{"formula": "LaAu₂Al₃", "sg": "P6/mmm", "xc": "r2SCAN", "DOS at EF with SOC [per eV per atom]": 0.28}
{"formula": "C₁₇H₂₂N₂O₂", "sg": "P1", "xc": "r²SCAN+rVV10", "atomic volume [Å3/atom]": 8.2, "experimental value": "volume 8.79 Å³/atom (293 K, diffraction)"}
{"formula": "TlCrP₂Se₇", "sg": "C2", "xc": "r²SCAN+rVV10", "net magnetization [μB/atom]": 0.00}
{"formula": "Cs₂WI₆", "sg": "Fm-3m", "xc": "r²SCAN+U+rVV10", "atomic volume [Å3/atom]": 41.9}
{"formula": "MnNbF₆", "sg": "Fm-3m", "xc": "GW (G0W0@r²SCAN)", "calculated min. direct gap [eV]": 3.64, "calculated energy gap including spin-orbit interaction [eV]": 3.57, "quasiparticle weight at the valence band maximum": 0.78, "quasiparticle weight at the conduction band minimum": 0.78}
{"formula": "MgIn₃Ga", "sg": "P-1", "xc": "r2SCAN", "resistivity–mean free path product along the worst axis [×10⁻¹⁶ Ω m²]": 15.4}
{"formula": "BaNi3", "sg": "P63/mmc", "xc": "r2SCAN", "Ni–Ni nearest-neighbor distance [Å]": 2.37, "minimum barium–nickel bond distance d_min [Å]": 2.86}
{"formula": "IrAl4Ge", "sg": "I41/amd", "xc": "r2SCAN", "real part of the dielectric function at 633 nm": 11, "imaginary part of the relative permittivity at 633 nm": 13}
{"formula": "CsTl₅O₈", "sg": "C2/m", "xc": "HSE06", "calculated min. direct gap [eV]": 1.31, "calculated energy gap including spin-orbit interaction [eV]": 1.24, "calculated minimum direct band gap with spin-orbit coupling [eV]": 1.31}
{"formula": "AcTcO₄F₂", "sg": "P1", "xc": "r2SCAN", "effective mass of conduction electrons along a direction inclined 17° to the reciprocal lattice vector a* [m0]": 5.0, "electron effective mass m* along a direction tilted 19° from the reciprocal axis b* [m0]": 7.0, "electron effective mass me* at 20° from c [m0]": 15}
{"formula": "Li₂RhSi₂", "sg": "R-3m", "xc": "r2SCAN", "bare intraband plasma frequency ħω_p [eV]": 6.18, "lowest principal unscreened plasma frequency [eV]": 5.63, "lowest-energy plasmon [eV]": 18.90, "percentage of solar radiation absorbed by an opaque slab [%]": 45, "visible light transmission (VLT) through a 10 nm film [%]": 32, "spectral width of the hyperbolic regime [eV]": 0.00}
{"formula": "Y4GeSe3", "sg": "I4/mmm", "xc": "r2SCAN", "centroid of the occupied Se 4p PDOS (EF = 0) [eV]": -5.02}
{"formula": "Y₃Mg₅", "sg": "Cmmm", "xc": "r2SCAN", "heat of formation [eV/atom]": -0.09}
{"formula": "Ag₅Al₂", "sg": "Immm", "xc": "r2SCAN", "intensity reflection coefficient at 450 nm [%]": 76, "intensity reflection coefficient at 550 nm [%]": 77, "intensity reflection coefficient at 633 nm [%]": 76, "intensity reflection coefficient at 650 nm [%]": 76}
{"formula": "SrPt₂Al₃", "sg": "C2/m", "xc": "r2SCAN", "Pt 5d PDOS per atom integrated over occupied states": 9.1, "centroid of the occupied Pt 5d PDOS (EF = 0) [eV]": -4.05, "Al 3p PDOS per atom integrated over occupied states": 2.2, "centroid of the occupied Al 3p PDOS (EF = 0) [eV]": -3.67}
{"formula": "Sc6ZnAl3", "sg": "P21/m", "xc": "r2SCAN", "atomic volume [Å3/atom]": 20.2}
{"formula": "Zr2Co3Pt", "sg": "R-3m", "xc": "r2SCAN", "average Zr Bader charge [e]": 1.50, "average Co Bader charge [e]": -0.42, "average Pt Bader charge [e]": -1.75}
{"formula": "BaMgRuP", "sg": "P4/nmm", "xc": "r²SCAN+rVV10", "ε2^inter(3 eV)": 9.5, "ε2^inter(5 eV)": 5.0}
{"formula": "Sc₅IrAu₂", "sg": "Pbam", "xc": "r2SCAN", "Drude plasma energy ħΩ_p [eV]": 2.25, "rms electron group velocity at EF [×10⁵ m/s]": 2.23, "ρλ [×10⁻¹⁶ Ω m²]": 24.1, "smallest principal plasma frequency [eV]": 1.49, "maximum plasma frequency [eV]": 2.74, "resistivity–mean free path product along the best axis [×10⁻¹⁶ Ω m²]": 18.3}
{"formula": "Hf₂CoCuSn₂", "sg": "P3m1", "xc": "r2SCAN", "mean Bader basin volume V_Bader of Hf [Å3]": 15.2, "mean Bader basin volume V_Bader of Co [Å3]": 16.5, "mean Bader basin volume V_Bader of Cu [Å3]": 16.2, "mean Bader basin volume V_Bader of Sn [Å3]": 23.2}
{"formula": "GdCu2Si2", "sg": "I4/mmm", "xc": "r2SCAN", "resistivity–mean free path product along the worst axis [×10⁻¹⁶ Ω m²]": 17.9}
{"formula": "SrPdZn", "sg": "P-6m2", "xc": "r2SCAN", "absorption cross section per unit volume of a small sphere in water from 400 to 700 nm [μm²/μm³]": 28, "absorption cross section per unit volume of a small sphere in water from 700 to 1350 nm [μm²/μm³]": 9.5}
{"formula": "BaSc₄Zn₅", "sg": "P4/mmm", "xc": "r2SCAN", "Ba 5p PDOS per atom integrated over occupied states": 6.0, "centroid of the occupied Ba 5p PDOS (EF = 0) [eV]": -14.13, "Sc 3d PDOS per atom integrated over occupied states": 2.2, "centroid of the occupied Sc 3d PDOS (EF = 0) [eV]": -1.51, "Zn 3d PDOS per atom integrated over occupied states": 9.9, "centroid of the occupied Zn 3d PDOS (EF = 0) [eV]": -7.21}
{"formula": "Y₂Co₃P₄", "sg": "P-4m2", "xc": "r2SCAN", "electric field gradient Vzz at Y [×10²¹ V/m²]": 2.35, "asymmetry parameter η of the Y EFG tensor": 0.58}